Calculated properties

Task: estimate the DFT-LDA result for monoclinic NiPdPt2Si4 [Pm] (at 12 GPa).
Answer: average volume per atom 13 Å³/atom

Task: estimate the PET-OMat-S (machine-learned potential) result for HfTiGeSi3 [C2] (-2.4% biaxial strain in the (010) plane).
Answer: average volume per atom 15 Å³/atom

Task: estimate the DFT (PBE) result for trigonal Al10NbW [P312].
Answer: average volume per atom 16 Å³/atom

Task: estimate the PET-MAD-S 1.6 (machine-learned potential) result for monoclinic InAlN2 [Cm] (+0.75% biaxial strain in the (001) plane).
Answer: average volume per atom 13 Å³/atom

Task: estimate the MACE-MPA-0 (machine-learned potential) result for monoclinic Zn5Mg3O8 [Pm].
Answer: average volume per atom 13 Å³/atom

Q: What does DFT (PBE) give for wurtzite BeO [P63mc]?
A: The average volume per atom is 7 Å³/atom.
In the lab, BeO (P63mc) shows a volume of 6.90 Å³/atom (diffraction).

Task: estimate the DFT-LDA result for rhombohedral ZnAu [R-3m].
Answer: average volume per atom 15 Å³/atom
As measured, ZnAu (Pm-3m) has a volume of 16.23 Å³/atom (diffraction).

Q: What does DFT (PBEsol) give for GeBi2S2Te2 [Imm2]?
A: The average volume per atom is 29 Å³/atom.

Task: estimate the PET-OMAD-S (machine-learned potential) result for ScBN2 [Pna21] (at 5 GPa).
Answer: average volume per atom 9 Å³/atom

Q: What does DFT-LDA give for orthorhombic dipotassium triselenide [Pnma]?
A: The average volume per atom is 28 Å³/atom.
When K2Se3 (Cmc21) is measured, the volume is 30.89 Å³/atom (diffraction).

Q: What does LAK give for tetragonal Zn2SSe [P-4m2]?
A: The average volume per atom is 22 Å³/atom.

Q: What does optB88-vdW give for cubic ZnMg3O4 [Pm-3m]?
A: The average volume per atom is 10 Å³/atom.

Task: estimate the DFT (r2SCAN) result for trigonal In5Cu6Ag [P3m1].
Answer: average volume per atom 18 Å³/atom

Task: estimate the DFT (PBEsol) result for orthorhombic W2Ta2HfC5 [Imm2].
Answer: average volume per atom 11 Å³/atom

Q: What does MACE-MPA-0 (machine-learned potential) give for monoclinic Ag5LaBa2Te6 [C2/m]?
A: The average volume per atom is 32 Å³/atom.

Task: estimate the DFT (PBEsol) result for rhombohedral ZnMgTe2 [R3m] (at 0.5 GPa).
Answer: average volume per atom 30 Å³/atom

Task: estimate the MACE-MPA-0 (machine-learned potential) result for orthorhombic TiMoWSi3 [Amm2].
Answer: average volume per atom 14 Å³/atom

Q: What does PET-OMAD-S (machine-learned potential) give for rhombohedral Ta3ZrN4 [R-3m] (at 2 GPa)?
A: The average volume per atom is 11 Å³/atom.

Task: estimate the DFT (PBEsol) result for monoclinic MoTiS3 [P21/m] (-1.5% biaxial strain in the (001) plane).
Answer: average volume per atom 16 Å³/atom

Q: What does DFT-LDA give for trigonal Mo2S3Se [P3m1]?
A: The average volume per atom is 18 Å³/atom.

Q: What does GFN1-xTB (tight binding) give for trigonal W3NbS7Se [P3m1]?
A: The average volume per atom is 17 Å³/atom.

Task: estimate the DFT (PBEsol) result for rhombohedral Zn2MgO3 [R3] (at 10 GPa).
Answer: average volume per atom 11 Å³/atom

Q: What does MACE-MPA-0 (machine-learned potential) give for tetragonal GaAl [P4/mmm] (at 6 GPa)?
A: The average volume per atom is 16 Å³/atom.

Q: What does DFT (PBE) give for hexagonal CrLaGe3 [P63/mmc] (spins alternating (0001) planes)?
A: The average volume per atom is 19 Å³/atom.
In experiments on CrLaGe3 (P63/mmc), the volume is 19.20 Å³/atom (295 K, diffraction).